DFT results

[GGA-PBE] Au, (311)-oriented film, t ≈ 12 Å, outermost Au atoms replaced with Al: nearest-neighbor distance averaged over all atoms = 2.703 Å, vertical height h between the lowest and highest atoms = 10.43 Å, d_NN between a substituted site and the rest of the film = 2.568 Å
[GGA-PBEsol] Sr2FeO3Cl in P4/nmm (remark: not the ground state): mean atomic volume = 15.3 Å3/atom; vs experimental value: volume = 15.72 Å³/atom (diffraction)
[r²SCAN] MoS2, ultrathin sheet: E_vac − E_CBM = 4.35 eV
[PBE+D2] bulk Janus 3R-MoSSe, ultrathin sheet, 1L (remark: doubtful): E_vac − E_CBM = 4.32 eV